orthorhombic Sn₃Co₂Fe (space group Cmmm) | r²SCAN | N(E) within ~0.2 eV of EF 0.549 states/eV per atom | electron spin polarization in an energy window around EF -7.67 % | maximum atom-resolved spin moment 2.506 Bohr magnetons
monoclinic Ge₅SnN₈ (space group Pm) | PET-MAD-S 1.6 (machine-learned potential) | formation enthalpy -0.08 eV/atom
wurtzite InSb, +0.5% equibiaxial strain in (112̄0) | revPBE+D3(BJ) | strain energy per atom 0.333 meV per atom | mean in-plane stress (negative in compression) 0.384 GPa
tetragonal Pb₂Pd (space group I4/mcm), +0.5% equibiaxial strain in (001) | PBEsol | atomic volume 23.0 Å^3/atom [measured: unstrained Pb2Pd (I4/mcm): volume = 22.95 Å³/atom (diffraction)]
Sn2S3Se, sheet, +1% biaxial strain in its plane | HSE06@PBE | theoretical band gap Eg 1.87 eV
3C-SiC (space group F-43m), -1.5% uniaxial strain along [110] | PBE | density 3.205 g cm⁻³ | average nearest-neighbor distance 1.884 angstrom | shortest C–X distance (X in the first shell) 1.884 angstrom | maximum first-shell C–neighbour separation r_max 1.895 angstrom | avg. transverse strain εT 0.215 % [measured: unstrained SiC (β (3C), F-43m): density = 3.21 g/cm³ (293 K)]
Ga3AlN4 (space group P3m1) | GFN1-xTB (tight binding) | second-order elastic constant C44 41.66 GPa | VRH Poisson's ratio 0.275 | Vickers hardness (empirical model) 7.800 GPa | polycrystalline P-wave velocity 5.931 km s⁻¹ | S-wave velocity of the polycrystalline material 3.304 km s⁻¹ | Debye temperature (elastic) 468.1 K
rhombohedral Sn₂ZrCu₂Ca (space group R3m), using the CaAu₂ZrSn₂ cell parameters | PBE | theoretical band gap Eg 0.00 eV
KLaSn2S6 (space group P4/mmm) | PBEsol | atomic volume 24.5 Å^3/atom
orthorhombic Nb₅Hf₃C₂N₆ (space group Amm2), -1% equibiaxial strain in (001) | PET-OMAD-S (machine-learned potential) | atomic volume 10.9 Å^3/atom
cubic SnSi₃C₄ (space group P4̄3m), -1% strain applied along the [111] axis | PET-MAD-S 1.6 (machine-learned potential) (remark: without LO-TO splitting) | top zone-centre optical mode 835 cm⁻¹
trigonal Ti₂HfSr₃O₉ (space group P3̄m1), -3% equibiaxial strain in (0001) | PBEsol | strain energy per atom 25.62 meV per atom | mean in-plane stress (negative in compression) -11.09 GPa
tetragonal MnYSi (space group P4/nmm) | r²SCAN (remark: doubtful: it includes the strain energy of another functional's geometry) | formation enthalpy -0.60 eV/atom
pyrite-type HAlO₂, P213 starting geometry | PBEsol | atomic volume 6.8 Å^3/atom [measured: HAlO2 (Pnma): volume = 7.38 Å³/atom (diffraction)]
tetragonal Al₃RhRu₅Ti₃ (space group P4mm) | PET-OMat-S (machine-learned potential) | second-order elastic constant C44 89.23 GPa
monoclinic SnSi₃O₈ (space group C2), +3% equibiaxial strain in (001) | PBEsol | atomic volume 16.6 Å^3/atom
trigonal Ge₂Si₃C₃Sn₂ (space group P3m1) | optB88-vdW | N(E) within ~0.2 eV of EF 0.149 states/eV per atom
SrBaHf2O6 (space group P4/mmm), -0.8% biaxial strain in the (110) plane | PBE | atomic volume 14.3 Å^3/atom
BaCaTi2O6 (space group Fm-3m), on the lattice of BaPbTi2O6 | PBEsol | average nearest-neighbor distance 2.140 angstrom | average nearest-neighbor distance at the 12-coordinate Ca site 2.795 angstrom
tetragonal AlFeLa₂O₆ (space group P4/mmm), 12 GPa | TPSS (remark: doubtful) | maximum atom-resolved spin moment 1.364 Bohr magnetons
Sn5SSe2Te2 (space group Cm), on the lattice of Ge5SSe2Te2 | PBEsol | average nearest-neighbor distance 2.825 angstrom | avg. 1NN shell distance (Sn site) 2.857 angstrom
MgZnSiGeO6 (space group R3) | PBE | theoretical Eg^dir 3.468 eV
t-HfO₂, +0.75% equibiaxial strain in (001) | PET-OMAD-S (machine-learned potential) | strain energy per atom 2.120 meV per atom | mean in-plane stress (negative in compression) 4.138 GPa
monoclinic AlGaSc₂O₆ (space group Cm), uniaxial [010] strain of -3%, laterally clamped | HSE06 (remark: doubtful: the k-points may have missed a band edge, or a crossing of bands) | theoretical band gap Eg 4.69 eV
RuCu2Co2 (space group I4/mmm) | MACE-MPA-0 (machine-learned potential) | lowest ω_opt(Γ) (< 0 if imaginary) 96.12 cm⁻¹
PdNiGe (space group P3m1), -1.6% biaxial strain in the (0001) plane | PBE | theoretical band gap Eg 0.00 eV
Pb3Hf2TiO9 (space group P4/mmm), at 8 GPa | PBE | volume change -4.267 %
alpha-Ta₅Si₃ (space group I4/mcm), +0.8% equibiaxial strain in (001) | r²SCAN | N(E) within ~0.4 eV of EF 0.352 states/eV per atom | strain energy per atom 2.738 meV per atom | mean in-plane stress (negative in compression) 3.454 GPa
trigonal MoWS₂Se₂ (space group P3m1), +3.6% [112̄0]/[0001] shear strain | HSE06@PBE | theoretical band gap Eg 1.12 eV [measured: MoWS2Se2 (alloy, P63/mmc): optical gap = 1.74 eV (nanostructure, UV-Vis absorbance)]
LiCaAlP2 (space group Pmmm) | PBE | a 3.902 angstrom | unit-cell parameter b 5.075 angstrom | lattice parameter c 5.980 angstrom | density 1.906 g cm⁻³ | average nearest-neighbor distance 2.553 angstrom
trigonal Co₈W₂NbTi (space group P3m1) | PBEsol | magnetization M 0.15 Bohr magnetons per atom
TiNiAl2 (space group I4/mmm), +3% uniaxial strain along [001] | BLYP | magnetization M 0.30 Bohr magnetons per atom